Calculated properties

Compound  Space group  System  Functional  Remark  Theoretical electronic band gap [eV]  experiment
ScYN2  Pmm2  -  DFT (r2SCAN)  -  0.4  -
KCuS  No. 194  -  hybrid DFT (HSE06)  -  1.6  -
Ag$_2$AuSn$_2$  No. 156  under an applied pressure of 3 GPa  DFT (LDA)  -  0.0  -
CsRbK2CuAs2  R3m  -  hybrid DFT (HSE06)  -  0.0  -
Ba$_2$CaWO$_6$  No. 12  -  HISS+SOC  -  5.2  Ba2CaWO6 (I4/m): band gap 3.6 eV (powder, diffuse reflectance)
ZnCdO2  P-6m2  -  r²SCAN+rVV10  doubtful: the gap is so narrow that the bands may be crossed or inverted  0.1  -
Mg$_2$CdBN$_3$  No. 194  lattice fixed to that of Mg$_2$ZnBN$_3$  hybrid DFT (HSE06)  -  0.5  -
Al$_5$Sb$_3$Te$_3$  No. 25  -  sX-LDA  -  1.0  -
MgCuP  F-43m  -  hybrid DFT (HSE06)  -  1.6  -
Si$_5$C$_3$Ge$_2$  No. 119  (001) in-plane biaxial strain of +0.8%  HISS  -  0.0  -
BaAs$_2$InS$_4$  No. 23  lattice fixed to that of BaAu$_2$InS$_4$  hybrid DFT (HSE06)  -  0.0  -
MgAgCl3  P-31m  -  HSEsol  -  4.5  -
BaIBr  No. 62  -  optB88-vdW  -  3.5  optical gap 5.3 eV (78 K)
SrLuZn$_2$Ga$_2$  No. 164  -  TM  -  0.0  -
AuNCO  No. 11  lattice fixed to that of AgNCO  DSH  -  4.7  -
AgC2S2O6F6  P-1  -  HSE06+D3(BJ)  -  0.0  -
ordered Mg$_{0.5}$Zn$_{0.5}$Se  No. 31  -  HSE12s  -  3.0  -
O  C2/m  -  rev-vdW-DF2  -  1.1  -
CaCuAsN  No. 129  -  DFT (PBEsol)  -  0.0  -
CsK$_2$BiF$_6$  No. 146  -  HISS+SOC  -  6.3  -
Ti3WZn2  P4/mmm  -  hybrid DFT (HSE06)  -  0.0  -
TaAlSi  No. 153  -  DFT (PBEsol)  -  0.0  -
Li$_2$TaNb$_5$O$_{16}$  No. 1  -  hybrid DFT (HSE06)  -  4.4  -
MgZrRhIn  F-43m  -  hybrid DFT (HSE06)  -  0.0  -
LiSr$_4$B$_3$N$_6$  No. 229  lattice fixed to that of LiCa$_4$B$_3$N$_6$  hybrid DFT (HSE06)  -  3.6  -
PbSi$_4$O$_9$  No. 5  -  evGW@r²SCAN  -  5.8  -
AuInSb$_2$  No. 123  -  N12  -  0.0  -
ordered W$_{0.5}$Mo$_{0.5}$S$_2$  No. 160  -  hybrid DFT (HSE06)  -  1.3  W0.5Mo0.5S2 (R3m): optical gap 1.87 eV (nanostructure, 1 layer, 295 K, reflectance contrast)
NaLi$_2$BiBr$_6$  No. 148  (0001) in-plane biaxial strain of +1.5%  PBEsol+D3  -  3.3  -
zincblende ZnTe  -  -  r²SCAN+D3(BJ)-ATM  -  1.9  band gap 2.26 eV
La2Ag2O5  C2/m  -  DFT (r2SCAN)  -  0.0  -
ZrTe$_2$S$_6$  No. 12  -  rVV10  -  0.9  -